DFT results

Formula; Symmetry; System; observed; Method; Remark; Result
TiRuAl2; F-43m, No. 216; -; -; SCAN; -; hole mass (harmonic mean over directions) 0.564 m_e
BaZnCO3F2; P6_3/m, No. 176; -; volume = 12.56 Å³/atom (diffraction); SevenNet-0 (machine-learned potential); -; volume 13.3 Å³/atom
Ti3Al3Si2C4; P-3m1; -; -; DFT (r2SCAN); -; formation energy -0.38 eV/atom
IrRhPt10; I4/mmm, No. 139; -; -; hybrid DFT (HSE06); -; "density of states within about 0.4 eV of the Fermi level 1.109 states/eV per atom; energy of mixing from RhPt5 and IrPt5 in the P4/mmm structure -2.839 meV/atom"
CaAgYZn; P4mm, No. 99; -; -; SOGGA; doubtful; density of states within about 0.2 eV of the Fermi level 0.596 states/eV per atom
Ta2Ga5Co; C222, No. 21; -; -; PBEsol+DMFT; -; "largest lasting moment of a d shell in the paramagnet 0.812 μB; largest instantaneous moment of a d shell 1.622 μB; mass enhancement of the quasiparticles 1.717"
SrO3; Aea2, No. 41; -; -; DFT-PBEsol; -; electron effective mass 1.26 m_e
WMoRuNi; Pmm2; -; -; MACE-MPA-0 (machine-learned potential); without LO-TO splitting; highest zone-center phonon 180 cm-1
MgAl2TiO6; R3, No. 146; -; -; rigid-ion Morse (force field); -; "elastic constant C44 80.81 GPa; Poisson's ratio (Hill average) 0.295; longitudinal speed of sound in a polycrystal 9.383 km/s; transverse speed of sound in a polycrystal 5.063 km/s; elastic Debye temperature 797.6 K"
GaBP2; P3m1, No. 156; -; -; PET-OMAD-S+D3(BJ) (machine-learned potential); without LO-TO splitting; highest zone-center phonon 733 cm-1
Pb2H2O2ClBr; P3m1; -; -; hybrid DFT (HSE06); -; calculated smallest direct gap 4.282 eV
Be3ZnSe4; P-43m; at 10 GPa; -; vdW-DF3-opt1; without LO-TO splitting; highest zone-center phonon 620 cm-1